Calculated properties

## rhombohedral GeBiSbTe4 in R3m, no. 160, (0001) plane strained biaxially by -1%
rev-vdW-DF2 results
cell volume per atom: 31.6 Å3/atom

## monoclinic In3GaAl2Sb6 in Cm, no. 8, (100) plane strained biaxially by -0.8%
PBEsol results
cell volume per atom: 31.4 Å3/atom

## MgAl2O4 in R3m
LDA results
cell volume per atom: 9.2 Å3/atom
experiment: MgAl2O4 (Fd-3m): volume = 9.45 Å³/atom (diffraction)

## In3NP2 in Immm
SevenNet-l3i5 (machine-learned potential) results
cell volume per atom: 18.6 Å3/atom

## HfZr3S8 in R-3m
PBE results
cell volume per atom: 19.3 Å3/atom

## L12 Fe3Ga, uniaxial [001] strain of +3%
PET-OMat-S (machine-learned potential) results
cell volume per atom: 12.3 Å3/atom
experiment: unstrained Fe3Ga (Pm-3m): volume = 12.67 Å³/atom (diffraction)

## MgTi4O8 in R-3m
r2SCAN results
cell volume per atom: 11.3 Å3/atom

## cubic LiIn in Pm-3m, no. 221
LDA results
cell volume per atom: 17.8 Å3/atom
experiment: LiIn (Fd-3m): volume = 19.53 Å³/atom (diffraction)

## orthorhombic NiPdSi2 in Pmc21, no. 26
PET-OMat-S (machine-learned potential) results
cell volume per atom: 13.5 Å3/atom

## Ga2PSb in R3m
PET-MAD-S 1.6 (machine-learned potential) results
cell volume per atom: 24.4 Å3/atom

## Ti6InSb in P-6m2, at 7.5 GPa
r2SCAN results
cell volume per atom: 16.9 Å3/atom

## orthorhombic W2Ti in Fmmm, no. 69
PET-OMat-S (machine-learned potential) results
cell volume per atom: 16.2 Å3/atom

## hexagonal Mg7Ti in P-6m2, no. 187, (0001) plane strained biaxially by +1.5%
PBE results
cell volume per atom: 22.5 Å3/atom

## orthorhombic InNa3Se2 in Pmmm, no. 47, at 0.5 gigapascals
PET-OMAD-S (machine-learned potential) results
cell volume per atom: 30.6 Å3/atom

## monoclinic ordered NbAs0.5P0.5 in Cm, no. 8, uniaxial [100] strain of -4.5%
PBEsol results
cell volume per atom: 16.0 Å3/atom

## cubic CaNbO3 in Pm-3m, no. 221, at 20 gigapascals
PBEsol results
cell volume per atom: 11.6 Å3/atom